With Stillinger-Weber (force field), we obtain for Zn3Hg2CdS6 (Pmm2, no. 25) an average volume per atom of 22.3 Å^3/atom.
With DFT-r2SCAN, we obtain for Al4InAsSb4 (R3m, no. 160) (+1.5% axial strain along [11-20] at fixed cross-section) a frequency of the lowest Γ-point optical mode (negative values denote imaginary frequencies) of 32.52 cm-1.
Calculations on Zn5CdS3Te3 (P3m1, no. 156) with PET-OMAD-S (machine-learned potential) (remark: without LO-TO splitting) yield a maximum zone-center phonon frequency (no LO-TO splitting) of 317 cm-1.
When SrTiO3 (perovskite, Pm-3m) is measured, the smallest direct gap is 3.75 eV (ellipsometry). With CAM-B3LYP, we obtain for SrTiO3 (P21/m) a calculated direct gap Eg,dir of 9.047 eV.
With optB88-vdW, we obtain for PbW6Ge2P3 (Cmm2, no. 35) (remark: doubtful: it includes the strain energy of another functional's geometry) a formation energy of 0.15 eV/atom.
With LMBJ, we obtain for Cd2SrO3 (Immm, no. 71) (using the SrZn2O3 cell parameters) a calculated direct gap Eg,dir of 3.034 eV.
Calculations on hexagonal Mn3Ge (P63/mmc, no. 194) (-2.4% biaxial strain parallel to (11-20)) with PET-OMat-S (machine-learned potential) (remark: without LO-TO splitting) yield a maximum zone-center phonon frequency (no LO-TO splitting) of 330 cm-1.
Calculations on RhNi3Mn2Sc2 (Fmmm, no. 69) with DFT-PBEsol yield an average volume per atom of 13.7 Å^3/atom.
Calculations on AlGa3SbAs3 (Amm2, no. 38) with mBEEF yield an average volume per atom of 24.5 Å^3/atom.
Calculations on ordered In0.8Al0.2N (R3m, no. 160) ([1-100] axis strained uniaxially by -1.5%) with optB88-vdW yield a calculated band gap of 0.00 eV.
With DFT-r2SCAN, we obtain for CoCa4 (Pm-3m, no. 221) a frequency of the lowest Γ-point optical mode (negative values denote imaginary frequencies) of 73.83 cm-1.
With DFT-r2SCAN, we obtain for GaAlBaSe4 (Ama2, no. 40) a hole eff. mass (directional harmonic avg.) of 0.732 m0, a frequency of the highest optical mode at Γ in the computed cell of 392.6 cm-1 and an alloy formation enthalpy from the Cccm parent compounds BaGa2Se4 and BaAl2Se4 of 1.631 meV atom⁻¹.
With DFT-PBEsol, we obtain for Ag4SrBa3S6 (Cm, no. 8) a frequency of the lowest Γ-point optical mode (negative values denote imaginary frequencies) of 41.68 cm-1.
With HSE12s+SOC, we obtain for Al5Ag3 (P2/m, no. 10) a calculated band gap of 0.00 eV.
With SevenNet-l3i5 (machine-learned potential), we obtain for Al6TeO12 (R-3) (remark: without LO-TO splitting) a maximum zone-center phonon frequency (no LO-TO splitting) of 784 cm-1.
In the lab, Zn2BaP2 (I4/mmm) shows a volume of 21.37 Å³/atom (diffraction). With MS1, we obtain for beta-Zn2BaP2 an average volume per atom of 21.4 Å^3/atom.
As measured, CaC2 (P-1) has a volume of 16.32 Å³/atom (diffraction). Calculations on CaC2-III (C2/m) with r2SCAN-L yield an average volume per atom of 15.9 Å^3/atom.
With HSEsol, we obtain for ZnTiZr4 (P4/mmm, no. 123) a calculated band gap of 0.00 eV.
Calculations on InCd2LiTe4 (I-42m, no. 121) with N12 yield a hole eff. mass (directional harmonic avg.) of 0.335 m0, a Voigt–Reuss–Hill shear modulus of 13.05 GPa, a Hill-averaged Young's modulus of 34.31 GPa, an elastic constant C11 of 41.21 GPa, an elastic constant C12 of 24.67 GPa and an elastic constant C13 of 25.85 GPa.
With DFT-PBEsol, we obtain for AlTi3In3As7 (R3m, no. 160) (remark: doubtful) a net magnetic moment μ of 0.11 Bohr magnetons per atom.
With DFT-HSE06, we obtain for CaLaPd2As2 (C2/m) a N(E) within ~0.4 eV of EF of 0.237 states/eV per atom.
With DFT-r2SCAN, we obtain for MnV2 (I4/mmm, no. 139) (-1% biaxial strain parallel to (110)) a N(E) within ~0.2 eV of EF of 0.463 states/eV per atom, an avg. Fermi velocity vF of 5.214 10⁵ m/s, a strain energy per atom of 2.805 meV atom⁻¹ and a mean in-plane stress σ∥ (positive = tensile) of -3.863 GPa.
With DFT-HSE06, we obtain for PtTiSi (F-43m, no. 216) (+0.5% biaxial strain parallel to (001)) a calculated band gap of 1.58 eV.
With PBEsol+D3(BJ), we obtain for InZn2AgO4 (I-42m, no. 121) a formation energy of -1.16 eV/atom.
Calculations on Si6GeC5 (P31m) (+1.5% shear strain between [1-100] and [0001]) with TPSS yield a calculated direct gap Eg,dir of 1.459 eV.
Calculations on Co3Si (P63/mmc) (+2% biaxial strain in the (10-10) plane) with HISS yield an average volume per atom of 10.0 Å^3/atom.
In the lab, InP0.6As0.4 (alloy, F-43m) shows a band gap of 0.93 eV (film, 4 K, photoluminescence). Calculations on ordered InP0.6As0.4 (I-4m2, no. 119) with LAK yield a calculated direct gap Eg,dir of 1.120 eV.
Calculations on AlB2As2Sb (Imm2, no. 44) (using the GaB2As2Sb cell parameters) with DFT-HSE06 yield a calculated band gap of 0.00 eV.
With DFT-HSE06, we obtain for Mg2Zn2S3Te (R3m) a calculated direct gap Eg,dir of 1.244 eV and a hole eff. mass (directional harmonic avg.) of 0.415 m0.
With PET-MAD-S 1.6 (machine-learned potential), we obtain for TiSiO4 (Cmmm) a frequency of the lowest Γ-point optical mode (negative values denote imaginary frequencies) of 115.7 cm-1, an average lattice thermal conductivity at 300 K of 22.78 W/(m K) and an isotopically pure lattice thermal conductivity κ_pure at 300 K, averaged over x, y and z of 22.97 W/(m K).
With EV93, we obtain for Sc4Pb3O9 (R-3, no. 148) a hole eff. mass (directional harmonic avg.) of 1.501 m0.
With Stillinger-Weber (force field), we obtain for ZnHg3STe3 (R3m, no. 160) (+2.4% biaxial strain parallel to (11-20)) a frequency of the lowest Γ-point optical mode (negative values denote imaginary frequencies) of 54.68 cm-1.